1. HfZr3O8 in Pmm2, -1.6% uniaxial strain along [010]: PBEsol computed Eg (direct) 4.166 eV
2. SnPtS2Se2 in P-3m1, #164: LDA (remark: doubtful: the gap is so narrow that the bands may be crossed or inverted) computed Eg (direct) 0.912 eV
3. MgZn2O3 in R3, #146, at p = 10 GPa: PBEsol computed Eg (direct) 1.573 eV; vs measured: MgZn2O3 (alloy, P63mc): band gap = 3.99 eV (film, optical transmission)
4. GaAl4As5 in R3m: PBE+D3(BJ) computed Eg (direct) 1.283 eV
5. CdZnSn4O10 in Amm2, #38: PBEsol computed Eg (direct) 0.897 eV
6. ZrOSe in F-43m: WC computed Eg (direct) 1.309 eV
7. Sc2AlGaO6 in Cm, #8, lattice parameters set to In2AlGaO6 values: r²SCAN computed Eg (direct) 3.494 eV
8. h-BN: HSE06 computed Eg (direct) 4.825 eV; vs measured: BN (hexagonal (layered), P63/mmc): smallest direct gap = 6.42 eV (film, 300 K, photocurrent excitation spectroscopy)
9. GeSi5N8 in I-4, #82, -0.8% equibiaxial strain in (001): HSE06@PBE computed Eg (direct) 5.270 eV
10. GaI3O9 in P63, #173: PW91 computed Eg (direct) 3.291 eV; vs measured: band gap = 3.94 eV (powder, optical measurement)
11. wurtzite AlAs: GW (G0W0 from PBE) computed Eg (direct) 2.382 eV; vs measured: AlAs (F-43m): smallest direct gap = 3.1 eV (0 K, at zone centre)
12. Hg6S3Se2Te in Cm, #8: PBE+SOC (remark: doubtful: the gap is so narrow that the bands may be crossed or inverted) computed Eg (direct) 0.066 eV
13. LiBiO3 in R-3c, #167, lattice parameters set to LiNbO3 values: HSE06@PBE computed Eg (direct) 2.566 eV; vs measured: unstrained LiBiO3 (Pccn): optical gap = 1.63 eV (diffuse reflectance)
14. Hf2ZrTiO8 in I-4, #82, under biaxial strain of +2.4% in the (100) plane, other dimensions fixed: PBEsol computed Eg (direct) 3.540 eV
15. Al2PAs in Cm, #8: PBEsol+D3(BJ) computed Eg (direct) 1.625 eV
16. SnHfO4 in Cmmm: HSE03 computed Eg (direct) 3.498 eV